DFT results

MgZn [Fd-3m], no spin; DFT-r2SCAN; atomic volume: 17 Å3/atom
Pd₂Pt₃Ga [Cm]; DFT-r2SCAN; atomic volume: 15 Å3/atom
Th₂H(NH₂)N₂ [Cm]; r2SCAN+rVV10; atomic volume: 13 Å3/atom
ScPd₂Hg [Fm-3m]; r2SCAN+rVV10; atomic volume: 17 Å3/atom
Os3IrB4 [P-6m2]; DFT-r2SCAN; atomic volume: 10 Å3/atom
Pd₆InPo₂ [P4mm]; DFT-r2SCAN; atomic volume: 20 Å3/atom
BaNiGa₃ [I4mm]; DFT-r2SCAN; atomic volume: 21 Å3/atom
HfNF [P2₁/c]; DFT-PBEsol; atomic volume: 12 Å3/atom
Ba₃Rh₇B₆ [F222]; DFT-r2SCAN; atomic volume: 15 Å3/atom
InTiSBr₅ [P-1]; r2SCAN+rVV10; atomic volume: 28 Å3/atom
Th2GeSi3 [Imm2]; r2SCAN+rVV10; atomic volume: 21 Å3/atom
BaY₂Pb₂ [I4/mmm]; DFT-PBE; atomic volume: 37 Å3/atom
BeInGaTe₄ [I-4]; r2SCAN+rVV10; atomic volume: 30 Å3/atom
Ge4TeS3 [R3]; DFT-r2SCAN; atomic volume: 25 Å3/atom
VNiB [Cmcm]; DFT-r2SCAN; atomic volume: 9 Å3/atom
MoO₂Br₂ [Cc]; r2SCAN+D4; atomic volume: 23 Å3/atom
VIr3 [Pm-3m]; DFT-PBE; atomic volume: 14 Å3/atom; vs lab value: volume = 13.85 Å³/atom (diffraction)
Li₄NCl [R-3m]; DFT-r2SCAN; atomic volume: 12 Å3/atom
ScZrTe₄ [P2/m]; DFT-PBE; atomic volume: 31 Å3/atom
Sc₂MgZrAs₄ [Cmmm]; DFT-r2SCAN; atomic volume: 21 Å3/atom
PrPtP [P6₃/mmc]; DFT-r2SCAN; atomic volume: 21 Å3/atom
TaSI₂ [C2/m]; HSE06+D3; atomic volume: 30 Å3/atom
CaSm₂SnC [P4/mmm]; DFT-r2SCAN; atomic volume: 25 Å3/atom
CsRh₃Pb₅ [P6/mmm]; DFT-PBE; atomic volume: 31 Å3/atom
PbZrSi2O8 [I-4m2]; r2SCAN+rVV10; atomic volume: 11 Å3/atom
Ca4SiN4 [P21/c]; DFT-r2SCAN; atomic volume: 15 Å3/atom; vs lab value: volume = 15.05 Å³/atom (293 K, diffraction)
AgCuAl₂Te₄ [P-4m2]; HSE06+D3; atomic volume: 28 Å3/atom
Ti₂Ta [I4/mmm]; DFT-PBE; atomic volume: 18 Å3/atom
BaSiAs₂ [C2/m]; DFT-r2SCAN; atomic volume: 28 Å3/atom
W2O5Cl2 [C2/m]; r2SCAN+D4; atomic volume: 17 Å3/atom
LaNCl [C2/m]; r2SCAN+rVV10; atomic volume: 20 Å3/atom
RbBF₄ [P-43m]; DFT-r2SCAN; atomic volume: 16 Å3/atom; vs lab value: RbBF4 (Pnma): volume = 15.61 Å³/atom (diffraction)